Simulation summary

Compound; Symmetry; Case; Theory; Result; measured
monoclinic ScP5; P2_1/m, monoclinic; -; DFT (r2SCAN); "distance from the electrons' edge to the other spin's 0.00 eV; electrons' distance to the next band at their edge 0.77 eV; holes' least distance to the next band, among the states near their edge 0.01 eV; hole mass in the lightest direction 0.41 mₑ; hole mass in the heaviest direction 1.25 mₑ; distance from the holes' edge to the other spin's 0.00 eV"; -
tetragonal BaMoO3; P4/mmm, tetragonal; -; r2SCAN+U; "density 6.89 g/cm³; states at Fermi level 0.142 per eV per atom"; BaMoO3 (cubic perovskite, Pm-3m): density 7.08 g/cm³ (theoretical density)
tetragonal ZnBeGe2N4; I-4, tetragonal; -; DFT (r2SCAN); "density 5.59 g/cm³; energy above competing phases 38 meV/atom; cohesive energy 4.54 eV/atom"; -
rhombohedral Y6UO12; R-3, rhombohedral; -; hybrid DFT (HSE06); calculated band gap 3.74 eV; -
monoclinic K4IrO5; C2, monoclinic; -; DFT (r2SCAN); "largest atomic moment 0.34 μB; magnetisation 0.06 T"; -
scheelite-type BaMoO4; -; neutral point defect v_O; r2SCANh; change of the net moment by a vacancy 0.00 μB; -
monoclinic Ni2CoSe4; C2/m, monoclinic; -; DFT (r2SCAN); "shear modulus 41 GPa; Young's modulus 106 GPa"; -
tetragonal Cu2InGaTe4; I-4, tetragonal; -; DFT (r2SCAN); volume 28.8 Å³/atom; -
hexagonal Hf5Al3; P6_3/mcm, hexagonal; -; DFT (r2SCAN); formation energy -0.34 eV/atom; -
Ruddlesden-Popper Sr2TiO4; -; -; r2SCAN+U; "shear modulus 82 GPa; Young's modulus 207 GPa"; -
hexagonal BaZnOTe; P6_3mc, hexagonal; -; hybrid DFT (HSE06); calculated band gap 3.05 eV; -
orthorhombic Y4IrSe3; Cmmm, orthorhombic; -; r2SCAN+rVV10; "density 6.71 g/cm³; energy above competing phases 31 meV/atom; cohesive energy 5.90 eV/atom; states at Fermi level 0.41 per eV per atom"; -
monoclinic Cs2Gd2Sb2Se9; C2/m, monoclinic; -; hybrid DFT (HSE06); calculated least direct gap 1.70 eV; -
In8Cr(PF6)7F6; P1; -; DFT (r2SCAN); volume 14.9 Å³/atom; -
Cd4TeS3; I-42m; -; DFT (r2SCAN); net magnetic moment 0.00 μB/atom; -
tetragonal YPt2Al2; I4/mmm, tetragonal; -; DFT (r2SCAN); net magnetic moment 0.00 μB/atom; -
orthorhombic UWO5; P222_1, orthorhombic; -; DFT (r2SCAN); formation energy -2.90 eV/atom; -
wolframite InNbO4; -; -; r2SCAN, at 300 K with vibrations; volume at 300 K with vibrations by r2SCAN 12.19 Å³ per atom; volume 11.96 Å³/atom (diffraction)
monoclinic Zr4C2O; C2/m, monoclinic; -; r2SCAN+rVV10; bulk modulus 179 GPa; -
hexagonal Ta3AsTe3(20-21); P6_3/m, hexagonal; -; DFT (r2SCAN); surface energy 0.79 J/m2; -
rhombohedral ScSb3Te6; R-3m, rhombohedral; point defect C_Te; r2SCAN+rVV10, against HSE06's band edges; "defect's deepest level, from the nearer band edge 0.27 eV; peak of the defect's emission 0.57 eV; defect's classical barrier to capture 0.61 eV"; -
tetragonal Li2FeI4; P-42m, tetragonal; -; DFT (r2SCAN); net magnetic moment 0.00 μB/atom; -
Ag2HgI2; C2/m; -; optB86b-vdW; volume 32.2 Å³/atom; -
cubic BaSrHfZrO6; F-43m, cubic; -; hybrid DFT (HSE06); net magnetic moment 0.00 μB/atom; -